{"compound": "tetragonal barium titanium oxide", "space_group": "P4mm, #99", "system": "(001) in-plane biaxial strain of -1.5%", "observed": "unstrained BaTiO3 (tetragonal, P4mm): band gap = 3.2 eV", "method": "PBEsol", "calculated VBM–CBM gap [eV]": 1.9}
{"compound": "hexagonal Co₃Ti₃Ge₂Si", "space_group": "P-6, #174", "system": "(0001) in-plane biaxial strain of +1%", "method": "PBEsol", "calculated VBM–CBM gap [eV]": 0.0}
{"compound": "cubic TiSi₃Ge₄", "space_group": "P-43m, #215", "method": "GW (G0W0 from PBEsol)", "calculated VBM–CBM gap [eV]": 0.5}
{"compound": "CdMg4O5", "space_group": "I-4m2", "system": "-0.8% biaxial strain in the (001) plane", "method": "B3LYP", "calculated VBM–CBM gap [eV]": 3.8}
{"compound": "monoclinic SnTiZr₂S₈", "space_group": "P2/m, #10", "system": "+1.5% strain along [100], no Poisson relaxation", "method": "LDA", "calculated VBM–CBM gap [eV]": 0.0}
{"compound": "orthorhombic ordered Hf₀.₇₅Zr₀.₂₅N", "space_group": "Cmmm, #65", "system": "(001) in-plane biaxial strain of +1.5%", "method": "PBEsol", "calculated VBM–CBM gap [eV]": 0.0}
{"compound": "trigonal PdK₂C₂", "space_group": "P-3m1, #164", "system": "uniaxial strain ε = +2.4% along [0001]", "observed": "PdK2C2 (P-3m1): optical gap = 2.55 eV (at the absorption edge's inflection point, at an unstated temperature, by diffuse reflectance, on a powder)", "method": "PBE", "calculated VBM–CBM gap [eV]": 1.5}
{"compound": "rhombohedral MnPbI₄", "space_group": "R-3m, #166", "system": "(0001) in-plane biaxial strain of -0.5%", "method": "PBE+D3(BJ)", "calculated VBM–CBM gap [eV]": 1.3}
{"compound": "orthorhombic AsSI (arsenic sulfoiodide)", "space_group": "Pnma, #62", "system": "(001) in-plane biaxial strain of +1%", "method": "LDA", "calculated VBM–CBM gap [eV]": 1.2}
{"compound": "orthorhombic PbRbI₂Br", "space_group": "Pmmm, #47", "system": "at 8 GPa", "method": "PBE+D3(BJ)", "calculated VBM–CBM gap [eV]": 0.5}
{"compound": "MgGeN2", "space_group": "P3m1", "system": "-0.8% uniaxial strain along [0001]", "observed": "MgGeN2 (Pna21): band gap = 4.28 eV (film, optical transmittance)", "method": "r2SCAN+D3(BJ)", "calculated VBM–CBM gap [eV]": 0.6}
{"compound": "rhombohedral AlCuAsCl", "space_group": "R3m, #160", "system": "(0001) in-plane biaxial strain of +2.4%", "method": "HSE03", "calculated VBM–CBM gap [eV]": 2.2}
{"compound": "Ga3PAs2", "space_group": "Imm2", "method": "HSE06", "calculated VBM–CBM gap [eV]": 1.9}
{"compound": "alpha-moly disilicide", "system": "at 16 GPa", "method": "rSCAN", "calculated VBM–CBM gap [eV]": 0.0}
{"compound": "orthorhombic TiSiO₄ (titanium orthosilicate)", "space_group": "Cmmm, #65", "system": "(001) biaxial strain, ε∥ = +1%, ε⊥ = 0", "method": "HSE06", "calculated VBM–CBM gap [eV]": 2.7}
{"compound": "AgAlO2", "space_group": "P63/mmc", "system": "+1% biaxial strain in the (0001) plane", "observed": "unstrained AgAlO2 (Pna21): band gap = 2.95 eV (powder)", "method": "GW (G0W0 from PBEsol)", "calculated VBM–CBM gap [eV]": 2.8}
{"compound": "MgAl2HfO6", "space_group": "P-3m1", "method": "HSE03", "calculated VBM–CBM gap [eV]": 3.5}
{"compound": "orthorhombic ScB₃N₄", "space_group": "Imm2, #44", "system": "in the unit cell of AlB₃N₄", "method": "rVV10", "calculated VBM–CBM gap [eV]": 0.0}
{"compound": "rhombohedral Mo₂Zr₃N₅", "space_group": "R-3m, #166", "system": "(0001) in-plane biaxial strain of -1%", "method": "PBEsol", "calculated VBM–CBM gap [eV]": 0.0}
{"compound": "TaNbV2N4", "space_group": "Pmm2", "system": "+1% biaxial strain in the (001) plane", "method": "PBE+SOC", "calculated VBM–CBM gap [eV]": 0.0}
{"compound": "cubic Zn₃P₂ (trizinc diphosphide)", "space_group": "Ia-3, #206", "observed": "Zn3P2 (P42/nmc): band gap = 1.5 eV (300 K, direct)", "method": "revPBE", "calculated VBM–CBM gap [eV]": 0.4}
{"compound": "trigonal NbTaVC₃", "space_group": "P-3m1, #164", "system": "P-3m1-type order, 33% pairs of dissimilar atoms", "method": "rSCAN", "calculated VBM–CBM gap [eV]": 0.0}
{"compound": "cubic ordered Sc₀.₂₅Al₀.₇₅N", "space_group": "P-43m, #215", "system": "in the unit cell of GaAl₃N₄", "method": "PBE", "calculated VBM–CBM gap [eV]": 3.3}
{"compound": "Mg2ZnO3", "space_group": "P-3m1", "system": "+2.4% biaxial strain in the (0001) plane, other dimensions held", "method": "LDA", "calculated VBM–CBM gap [eV]": 2.7}